Simulation summary

compound & space group & case & measured & theory & remark & result \\
\hline
Al₂B₄N₃P₃ & #8 & - & - & PBEsol & - & E_f -0.36 eV atom⁻¹ \\
NbWSe₄ & #164 & - & - & LDA & - & density of states within about 0.4 eV of the Fermi energy 0.404 states/eV per atom \\
Ag₃Bi & #221 & lead replacing bismuth, on 1 of 8 sublattice sites & - & TPSS & - & density of states within about 0.4 eV of the Fermi energy 0.290 states/eV per atom \\
NaLi₂Sc₃N₃Cl₃ & #8 & (010) surface, 10.0 Å thick layer & - & r2SCAN & - & ionization energy 4.74 eV \\
Ce₂LaO₃ & #164 & neutral cerium monovacancy, 24-atom supercell & - & PBEsol & - & density of states within about 0.4 eV of the Fermi energy 1.353 states/eV per atom; spin polarization around the Fermi energy 12.49 %; M_tot per cell 1.338 Bohr magnetons; maximum local spin moment 0.297 Bohr magnetons \\
BaMg₂ & #194 & (101̄0) surface, 17.0 Å thick layer & - & r2SCAN & - & theoretical bandgap energy 0.00 eV \\
quicksilver (Hg) & #191 & neutral mercury self-interstitial, 27-atom supercell & - & PBE & - & density of states within about 0.4 eV of the Fermi energy 0.202 states/eV per atom \\
InAl3AsSb3 & R3m & - & - & PBEsol & - & E_f -0.13 eV atom⁻¹ \\
HfTiS₂Se₂ & #10 & sheet, 1 layer thick & - & r2SCAN & - & density of states within about 0.2 eV of the Fermi energy 0.069 states/eV per atom \\
TiPtSi₂ & - & (010) film, thickness ≈ 9 Å, indices referred to the ordered cell, Ge substituted for the outermost Si & - & r2SCAN & - & density of states within about 0.2 eV of the Fermi energy 0.523 states/eV per atom \\
VMo2GeSi5 & Cm & - & - & r2SCAN & - & density of states within about 0.2 eV of the Fermi energy 0.324 states/eV per atom \\
CoNiSi₂ & #31 & - & - & LDA & - & E_f -0.65 eV atom⁻¹ \\
2H-carborundum & #186 & arsenic replacing carbon, on 1 of 24 sublattice sites & - & r2SCAN & doubtful & M_tot per cell 0.249 Bohr magnetons; maximum local spin moment 0.004 Bohr magnetons \\
RuCo₂ & #164 & - & - & PBE & doubtful & net magnetic moment μ 0.99 μB/atom \\
beta-Ge3N4 & P63/m & (0001) surface, 7.8 Å film & - & PBE & - & specific surface energy 1.93 J/m² \\
zinc blende ZnS & #216 & (110) surface, 9.6 Å thick layer & ionisation energy 7.5 eV ((110) face, photoemission) & r2SCAN & - & ionization energy 6.34 eV \\
ordered InTe₀.₅Se₀.₅ & #160 & sheet, 1 layer thick & - & r2SCAN+D4 & - & energy of cleavage 0.20 J/m² \\
In2PAs & I-42d & neutral In-on-As antisite, 32-atom cell, from the pure elements & - & PET-MAD-S 1.6 (machine-learned potential) & - & formation energy E_f 2.46 eV \\
NaSbTe₂ & #156 & (112̄0) surface, 13.0 Å thick layer & - & HSE06@PBE & doubtful: the cells may differ in a second way, such as a distortion that only some of them made, so their differences needn't come from the stated change & E_vac − E_CBM 4.25 eV \\
TaP & P-6m2 & (11-20) surface, 9.9 Å film & - & SCAN & - & density of states within about 0.2 eV of the Fermi energy 0.384 states/eV per atom \\
SnSb2S2Te2 & - & neutral S-on-Te antisite (next to 3 Sb) in a sheet, under -0.5% of biaxial strain in its plane, 28-atom cell, from the pure elements & - & PBEsol & - & formation energy E_f -0.23 eV \\
CoNi₃Si₈ & #47 & neutral cobalt-on-silicon antisite defect (next to 4 Ni), relative to the pure elements, supercell of 24 atoms & - & SCAN & doubtful: it includes the strain energy of another functional's geometry & formation energy E_f 0.80 eV \\
Na2S & Pnma & (001) surface, 12.5 Å film & - & RPBE & doubtful: it includes the strain energy of another functional's geometry & specific surface energy 0.33 J/m² \\
TaMoN & #129 & tungsten replacing tantalum, W doping level: 25% & - & PBE & - & lattice constant a 3.077 Å; lattice parameter c 7.837 Å; average distance from the dopant site to its 5 nearest neighbors 2.214 Å; relative change in mean atomic volume -0.782 % \\
WCo & P-6m2 & - & - & PBEsol & - & E_f 0.22 eV atom⁻¹ \\
Sr₂HfZrO₆ & #87 & (100) surface, 8.6 Å thick layer & - & PBEsol & - & ionization energy 5.88 eV \\
P4Te3 & R-3m & neutral Te-on-P antisite (3-fold site), 28-atom cell & - & LDA & - & density of states within about 0.4 eV of the Fermi energy 0.316 states/eV per atom \\
cadmium dichloride (CdCl₂) & #166 & sheet, 1 layer thick & - & PBE+D3(BJ) & - & average distance from each atom to its closest neighbor 2.659 Å; geometric thickness (center to center of the outermost atoms) 2.929 Å; lattice constant a 3.844 Å \\
Ge3Si3N8 & Pm & neutral Ge vacancy (site 1 of 3), 28-atom cell, from the pure elements & - & r2SCAN & doubtful: it includes the strain energy of another functional's geometry & formation energy E_f 8.91 eV \\
m-zirconium(IV) oxide & - & (010) surface, 5.2 Å thick layer & - & PBE & - & average distance from each atom to its closest neighbor 1.985 Å; slab thickness d between the centres of the outermost atoms 4.159 Å; closest atom–atom distance 1.939 Å \\
half-Heusler MnNiAs & - & - & - & LDA & doubtful: it includes the strain energy of another functional's geometry & E_f -0.03 eV atom⁻¹ \\
ScSbSeTe₂ & #160 & - & - & LDA & doubtful & me* 0.97 m_0 \\